We ran r²SCAN on cubic Mg<sub>3</sub>GeN (Pm-3m) and found that its net magnetic moment μ is 0.04 Bohr magnetons per atom.

We ran r2SCAN+U on trigonal NaMgVCl<sub>6</sub> (P-31c) and found that its net magnetic moment μ is 0.22 Bohr magnetons per atom.

We ran r²SCAN on hexagonal Cr<sub>4</sub>InGeN<sub>2</sub> (P-6m2) and found that its net magnetic moment μ is 0.00 Bohr magnetons per atom.

When tetragonal Y<sub>2</sub>S (P4/nmm) is calculated with r2SCAN+rVV10, the net magnetic moment μ is 0.00 Bohr magnetons per atom.

We ran r²SCAN on tetragonal MgTiCuIn (P4mm) and found that its net magnetic moment μ is 0.25 Bohr magnetons per atom.

When monoclinic Mg<sub>2</sub>ScSe<sub>3</sub> (C2/m) is calculated with r²SCAN, the net magnetic moment μ is 0.00 Bohr magnetons per atom.

When tetragonal Mn<sub>3</sub>Ni<sub>9</sub>Ga<sub>4</sub> (P4/mmm) is calculated with r²SCAN, the net magnetic moment μ is 0.95 Bohr magnetons per atom.

When V4GaC2S (P-6m2) is calculated with r²SCAN, the net magnetic moment μ is 0.00 Bohr magnetons per atom.

When orthorhombic YbRuB<sub>4</sub> (Pbam) is calculated with r²SCAN, the net magnetic moment μ is 0.00 Bohr magnetons per atom.

When monoclinic Zr<sub>4</sub>CoPdAs<sub>2</sub> (Pm) is calculated with r²SCAN, the net magnetic moment μ is 0.00 Bohr magnetons per atom.

We ran r2SCAN+rVV10 on Cd2TcI8 (C2/m) and found that its net magnetic moment μ is 0.00 Bohr magnetons per atom.

When triclinic Li<sub>2</sub>CuHgCl<sub>6</sub> (P1) is calculated with r²SCAN, the net magnetic moment μ is 0.00 Bohr magnetons per atom.

We ran r2SCAN+U on Sr3Co2O6 (C2/c) and found that its net magnetic moment μ is 0.00 Bohr magnetons per atom. As measured, Sr3Co2O6 (R-3c) has a saturation moment per atom of 0.4091 μB (powder, in a saturating field, SQUID magnetometry).

We ran r2SCAN+rVV10 on tetragonal SrFeSi (P4/nmm) and found that its net magnetic moment μ is 0.00 Bohr magnetons per atom.

We ran r2SCAN+U on monoclinic Ba<sub>4</sub>ScPu<sub>3</sub>O<sub>12</sub> (C2/m) and found that its net magnetic moment μ is 0.00 Bohr magnetons per atom.

We ran r²SCAN on Sr2MnPt4Ga3 (P-4m2) and found that its net magnetic moment μ is 0.00 Bohr magnetons per atom.

When orthorhombic Fe<sub>6</sub>CoAl (Cmmm) is calculated with r²SCAN, the net magnetic moment μ is 2.20 Bohr magnetons per atom.

When monoclinic KPb<sub>2</sub>CrBr<sub>8</sub> (P2/m) is calculated with r2SCAN+U+rVV10, the net magnetic moment μ is 0.00 Bohr magnetons per atom.

When cubic NbCo<sub>4</sub>Ru (F-43m) is calculated with r²SCAN, the net magnetic moment μ is 1.25 Bohr magnetons per atom.

We ran r2SCAN+U on orthorhombic BaPuO<sub>4</sub> (Pbcm) and found that its net magnetic moment μ is 0.33 Bohr magnetons per atom.

We ran r2SCAN+U on orthorhombic Rb<sub>4</sub>YPu<sub>3</sub>O<sub>12</sub> (Immm) and found that its net magnetic moment μ is 0.00 Bohr magnetons per atom.

We ran r2SCAN+U+rVV10 on K4CrBr6 (C2/c) and found that its net magnetic moment μ is 0.36 Bohr magnetons per atom.

We ran r²SCAN on tetragonal Mn<sub>2</sub>Pt<sub>9</sub>In (P4/mmm) and found that its net magnetic moment μ is 0.76 Bohr magnetons per atom.

When monoclinic K<sub>2</sub>PbUS<sub>4</sub> (P2/m) is calculated with r2SCAN+rVV10, the net magnetic moment μ is 0.00 Bohr magnetons per atom.

We ran r2SCAN+rVV10 on monoclinic CrSb<sub>2</sub>Se<sub>4</sub> (C2/m) and found that its net magnetic moment μ is 0.57 Bohr magnetons per atom.

When tetragonal CrZrF<sub>6</sub> (I4/mmm) is calculated with r2SCAN+U, the net magnetic moment μ is 0.00 Bohr magnetons per atom.

We ran r²SCAN on cubic CsK<sub>4</sub>Pd<sub>3</sub>F<sub>12</sub> (Im-3) and found that its net magnetic moment μ is 0.05 Bohr magnetons per atom.

We ran r²SCAN on Sr8Ni3N8 (C2/m) and found that its net magnetic moment μ is 0.00 Bohr magnetons per atom.

We ran r²SCAN on orthorhombic FeNi<sub>5</sub>Pt<sub>2</sub> (Pbam) and found that its net magnetic moment μ is 0.98 Bohr magnetons per atom.

When Cs2IrBr6 (Fm-3m) is calculated with r2SCAN+rVV10, the net magnetic moment μ is 0.11 Bohr magnetons per atom.

We ran r²SCAN on GdY2Pd3In3 (Amm2) and found that its net magnetic moment μ is 0.84 Bohr magnetons per atom.

We ran r²SCAN on tetragonal MgCo<sub>2</sub>RhC (P4/mmm) and found that its net magnetic moment μ is 0.00 Bohr magnetons per atom.